When NiMoO4 (C2/m) is measured, the ordered moment is 1.62 μB (for Ni, 1.5 K, neutron powder diffraction). According to Hartree-Fock, nickel molybdate (space group No. 63) (+−+− spin arrangement) has a largest atomic spin magnetic moment of 1.870 Bohr magnetons and a magnetic energy difference E − E(FM start) of -0.378 meV per Ni atom. According to DFT (r2SCAN), H$_{4}$MnO$_{2}$Cl$_{2}$ (space group No. 12) (remark: not the ground state) has a largest atomic spin magnetic moment of 4.554 Bohr magnetons.